DFT results

## matlockite PbFCl, -3% biaxial strain in the (001) plane
SevenNet-l3i5 (machine-learned potential) results
energy difference ΔE with respect to the unstrained lattice: 7.083 meV per atom
mean in-plane normal stress in the tension-positive convention: -1.814 GPa

## chalcopyrite CuInSe2 (I-42d), +3% biaxial strain in the (001) plane
PBEsol results
lattice parameter a: 5.940 Å
c lattice constant: 11.14 Å
theoretical density: 5.684 g/cm^3
average distance from each atom to its closest neighbor: 2.469 Å
smallest first-neighbour distance of indium: 2.635 Å
maximum first-shell In–neighbour separation r_max: 2.635 Å
expt.: unstrained CuInSe2 (I-42d): density 5.65 g/cm³ (298 K); unstrained CuInSe2 (chalcopyrite, I-42d): a = 5.784, c = 11.614 Å (300 K, slightly In-rich, X-ray powder diffraction)

## HfMo2N3 (C2/m, #12), C2/m order with 33% unlike pairs
PET-MAD-S 1.6 (machine-learned potential) results
formation enthalpy: -0.88 eV per atom

## gold dioxide (AuO2) (Cmcm, #63)
LDA results
DOS within ~0.2 eV of EF: 0.769 states/eV per atom

## Cs2PNO6 (Pm, #6), +2% biaxial strain in the (100) plane
PBEsol results
maximum first-shell Cs–neighbour separation r_max: 3.688 Å
out-of-plane strain normal to (100): -2.462 %

## α-sodium vanadium trioxide, -1% biaxial strain in the (001) plane
PET-MAD-S 1.6 (machine-learned potential) results
energy difference ΔE with respect to the unstrained lattice: 0.475 meV per atom
mean in-plane normal stress in the tension-positive convention: -0.599 GPa

## AlB5P6 (P-62m, #189), at 6 GPa
GFN1-xTB (tight binding) results
calculated energy gap: 0.20 eV

## W4SSe7 (P3m1), -1.2% biaxial strain in the (0001) plane
GFN1-xTB (tight binding) results
effective mass of electrons: 0.60 m₀

## silicon(IV) oxide (SiO2) (Pna2_1, #33), -0.8% uniaxial strain along [001]
MACE-MPA-0 (machine-learned potential) results
lowest zone-center optical phonon frequency (negative if imaginary): 98.02 1/cm

## PdTe2 (Pa-3)
r2SCAN results
calculated energy gap: 0.00 eV
expt.: PdTe2 (C6, P-3m1): band gap 0 eV (a metal, no gap)

## ZnCuO2 (P4mm, #99)
LDA results
remark: doubtful: it includes the strain energy of another functional's geometry
formation enthalpy: -0.90 eV per atom

## rock salt scandium(III) nitride (Fm-3m, #225), at 15 GPa
PBEsol results
average volume per atom: 10.5 Å3/atom
expt.: ScN (Fm-3m) at ambient pressure: volume 11.46 Å³/atom (diffraction)

## SmAuSi (P4/nmm, #129), on the lattice of SmRuSi
PBE results
magnetic moment: 1.92 μ_B/atom

## ScTaV2Re2 (Imm2, #44), at 8 GPa
rSCAN results
DOS within ~0.2 eV of EF: 0.388 states/eV per atom

## WSeTe (P63mc)
rVV10 results
average volume per atom: 23.8 Å3/atom

## yttrium monoaluminate (YAlO3) (R-3c, #167), +0.75% biaxial strain in the (0001) plane
r2SCAN results
lowest zone-center optical phonon frequency (negative if imaginary): 57.08 1/cm